Computed values

γ-TeO2 in P212121 | DFT-HSE06 | calculated VBM–CBM gap 4.2 eV [measured: TeO2 (amorphous): optical gap = 3.44 eV]
Ni2Sc7S2 in Imm2 | DFT-r2SCAN | calculated VBM–CBM gap 0.0 eV
Zr3CBi in Cmcm | DFT-PBEsol | calculated VBM–CBM gap 0.0 eV
Ga2Ca3N4 in I41/acd | DFT-HSE06 | calculated VBM–CBM gap 2.8 eV
CaY2BeO5 in Pna21 | DFT-HSE06 | calculated VBM–CBM gap 5.8 eV
ErCu2Ga2 in I4/mmm | DFT-r2SCAN (remark: 4f levels left out) | calculated VBM–CBM gap 0.0 eV
WNiSr2O6 in I4/m | r²SCAN+U | calculated VBM–CBM gap 3.5 eV [measured: band gap = 3.17 eV (powder, diffuse reflectance)]
SnAlCuS4 in Imma | DFT-HSE06 | calculated VBM–CBM gap 1.5 eV
AgPd2Ca2 in Immm | DFT-r2SCAN | calculated VBM–CBM gap 0.0 eV
TiZrPb2O6 in R3 | DFT-HSE06 | calculated VBM–CBM gap 3.9 eV
YBaKB6O12 in R3 | DFT-HSE06 | calculated VBM–CBM gap 7.0 eV
Mg3Ca4H14 in P-62m | r²SCAN+rVV10 | calculated VBM–CBM gap 3.6 eV
Cu2GeTe2Se in Cmc21 | HSE06+D3 | calculated VBM–CBM gap 0.6 eV
TaSb3O8 in P-1 | DFT-r2SCAN | calculated VBM–CBM gap 2.7 eV
BiSbTe2S in R3m | HSE06+D3 | calculated VBM–CBM gap 0.4 eV
TaCu3Te4 in P-43m | DD-RSH-CAM with spin-orbit coupling | calculated VBM–CBM gap 1.8 eV
MoLaO4 in P21/c | DD-r²SCANH with spin-orbit coupling | calculated VBM–CBM gap 1.7 eV
Ba5SbTe2I2 in C2/m | r²SCAN+rVV10 | calculated VBM–CBM gap 0.0 eV
ThCr2Si2-type Co2LaP2 | DFT-r2SCAN | calculated VBM–CBM gap 0.0 eV [measured: band gap = 0 eV (a metal, no gap)]
PdLi2O3 in C2/m | DFT-HSE06 | calculated VBM–CBM gap 3.2 eV [measured: band gap = 2.29 eV (UV-vis diffuse reflectance)]
SnIn2O5 in I41/amd | DFT-HSE06 | calculated VBM–CBM gap 2.3 eV
In2AgSbTe2 in I-4m2 | DFT-HSE06 | calculated VBM–CBM gap 0.5 eV
Bi4Cd3Ba2 in Cmce | DFT-r2SCAN | calculated VBM–CBM gap 0.0 eV
Pd2CsO3 in R-3m, start: r²SCAN | GW (G0W0 from r²SCAN) | calculated VBM–CBM gap 1.8 eV